MgO2 (space group Pa-3), B substituting for O, 1 in 32 by BLYP → net spin moment of the cell 1 μB, largest spin moment on one atom 0.128 μB
HfAuCuZn (space group F-43m, cubic) by DFT-LDA (remark: doubtful: it includes the strain energy of another functional's geometry) → formation energy -0.35 eV/atom
BaSrY2O5 (space group Cm, monoclinic) by HSE06+BSE → binding energy of the lowest direct exciton 0.512 eV, refractive index at 589 nm with excitons 2.065
Ti3TaIn2C2 (space group P3m1, trigonal), (11-20)-oriented surface, thickness t = 4.7 Å by DFT (PBEsol) → density of states within about 0.2 eV of the Fermi level 0.739 states/eV per atom
Sr2ZnSb2 (space group Cmc2_1, orthorhombic), (100)-oriented surface, thickness t = 6.9 Å by r2SCAN meta-GGA → calculated band gap 0.69 eV
TiAg2 (space group P6/mmm, hexagonal), (10-11)-oriented surface, thickness t = 11.1 Å by HISS → calculated band gap 0.00 eV
KBH4 (space group P42/nmc) by HSE06 hybrid DFT → calculated smallest direct gap 7.431 eV
RuRh, (10-11) film, about 9 Å thick ({20-21} on the underlying hexagonal axes), with Pt for the outermost Rh by DFT (PBEsol) → density of states within about 0.2 eV of the Fermi level 1.237 states/eV per atom
Ti3AlC2 (space group P6_3/mmc, hexagonal) by optPBE-vdW → density of states within about 0.4 eV of the Fermi level 0.332 states/eV per atom
TaWSe4 (space group Pmma, orthorhombic) by optB86b-vdW → density of states within about 0.4 eV of the Fermi level 0.488 states/eV per atom
NaGeBiTe3 (space group P3m1) by r2SCAN meta-GGA → hole mass (harmonic mean over directions) 0.466 m_e
Hf2S3Te, neutral V_S defect (site 1 of 3) in a sheet, 36-atom supercell, referenced to the pure elements by PET-OMat-S (machine-learned potential) → formation energy 3.14 eV
Ca3TaN3 (space group Cmcm, orthorhombic), neutral Ta_i defect, 28-atom supercell, referenced to the pure elements by PET-MAD-S 1.6 (machine-learned potential) → formation energy 5.11 eV
PdNi (space group C2/m, monoclinic), (001)-oriented surface, thickness t = 17.3 Å by DFT (PBEsol) → mean distance to the nearest neighbour 2.503 Å, distance between the film's outermost nuclei 15.80 Å, shortest distance between two atoms 2.453 Å
CaAuZn3 (space group I4mm), (100) surface, 6.1 Å film by HSE06 hybrid DFT (remark: doubtful) → density of states within about 0.2 eV of the Fermi level 0.354 states/eV per atom
Hf4Ru3Ir (space group I4/mmm, tetragonal), (100)-oriented surface, thickness t = 9.1 Å by HISS (remark: doubtful: it includes the strain energy of another functional's geometry) → surface energy 2.39 J/m2
Sc4Ni2ZnGa (space group R-3m, rhombohedral), Li_Ni defect, 1/8 substitution by DFT (PBEsol) → density of states within about 0.4 eV of the Fermi level 0.721 states/eV per atom
BaCa2LaNi (space group P4/mmm, tetragonal), neutral V_Ni defect, 30-atom supercell, referenced to the pure elements by BLYP (remark: doubtful: it includes the strain energy of another functional's geometry) → formation energy 0.87 eV
Y2Zr2O7 (space group C2/m), (010) surface, 14.1 Å film by HSE12 → ionization potential 7.01 eV
Hf4S3Se3Te2 (space group P1, triclinic) by rVV10 (remark: doubtful: it relaxed to a cell whose proportions differ from the given one's by over 8%) → density of states within about 0.4 eV of the Fermi level 0.197 states/eV per atom
Ga2AlN2As (space group Imm2), (100) surface, 3.4 Å film by DFT (PBEsol) → electron affinity 3.78 eV
Ti4ZnGe7 (space group I-4m2, tetragonal) by DFT-LDA → density of states within about 0.4 eV of the Fermi level 0.401 states/eV per atom
InTe (space group R-3m, rhombohedral), freestanding sheet, 2 layers thick by r2SCAN+D3(BJ) → calculated smallest direct gap 1.367 eV [lab value: InTe (P63/mmc): band gap 2.1 eV (film, 1 layer, scanning tunnelling spectroscopy)]
Ti2Ta2Pt4Al3Cu5 (space group Fmm2, orthorhombic) by SCAN+rVV10 → calculated band gap 0.00 eV